DFT results

Formula	Space group	Case	Method	Smallest direct energy gap from single-shot GW with r²SCAN orbitals and eigenvalues [eV]	E_g,dir − E_g (G0W0 on r2SCAN) [eV]	expt.
LuCdCCl	P-3m1	start: r²SCAN	G0W0@r2SCAN	2.25	0.00	-
double perovskite cesium sodium scandium chloride	#225	start: r²SCAN	G0W0@r2SCAN	7.42	0.00	-
CaSb2O6	P63/mcm	-	G0W0@r2SCAN	5.85	0.44	-
RbNaNb2O6	Amm2	-	G0W0@r2SCAN	3.76	0.53	-
NaLi2As	#194	start: r²SCAN	G0W0@r2SCAN	2.00	0.00	-
LiBiTe2	#43	start: r²SCAN	G0W0@r2SCAN	1.13	0.15	-
Pb(SCN)Cl	P-1	start: r²SCAN	G0W0@r2SCAN	4.52	0.11	-
In2AsSeI	#31	start: r²SCAN	G0W0@r2SCAN	1.74	0.00	-
MgCdGeSe4	#82	-	G0W0@r2SCAN	2.71	0.00	-
HgZn2S3	#44	-	G0W0@r2SCAN	2.22	0.00	-
Zn3WN4	P-43m	start: r²SCAN	G0W0@r2SCAN	3.60	0.45	-
Rh2O3 (rhodium sesquioxide)	#167	-	G0W0@r2SCAN	1.78	0.17	Rh2O3 (III, Pbca): band gap 1.2 eV
LiAlSn2As4	#7	start: r²SCAN	G0W0@r2SCAN	1.47	0.00	-
tetragonal Na2ZnSnS4	-	-	G0W0@r2SCAN	3.72	0.00	band gap 3.1 eV (tetragonal)
NaAuTe	#62	start: r²SCAN	G0W0@r2SCAN	2.62	0.18	-
LiBaPO4	P31c	start: r²SCAN	G0W0@r2SCAN	7.52	0.00	-
vacancy-ordered double perovskite rubidium hexaiodoplatinate	-	-	G0W0@r2SCAN	1.76	0.00	band gap 1.33 eV (powder)
Zn3In2Ge3N8	Pc	start: r²SCAN	G0W0@r2SCAN	2.39	0.00	-
Na3AsS3	R3c	-	G0W0@r2SCAN	4.01	0.12	-
Zn2GeO4 (zinc germanate)	#122	start: r²SCAN	G0W0@r2SCAN	4.52	0.05	Zn2GeO4 (R-3): band gap 4.68 eV
Y3Cl7	#156	start: r²SCAN	G0W0@r2SCAN	2.62	0.16	-
Na2Th2P3F	#160	-	G0W0@r2SCAN	1.81	0.07	-
NaAgNb2O6	#146	-	G0W0@r2SCAN	3.95	0.12	-
Y2ZnN2S	#160	-	G0W0@r2SCAN	2.59	0.65	-